First-principles data

GGA-PBEsol run on L10 NiFe in P4/mmm, +1.5% biaxial strain parallel to (110), zero out-of-plane strain finished: net magnetization = 1.6 μB per atom [experiment: unstrained Fe0.5Ni0.5 (alloy, Fm-3m): saturation moment per atom = 1.65 μB (magnetisation)]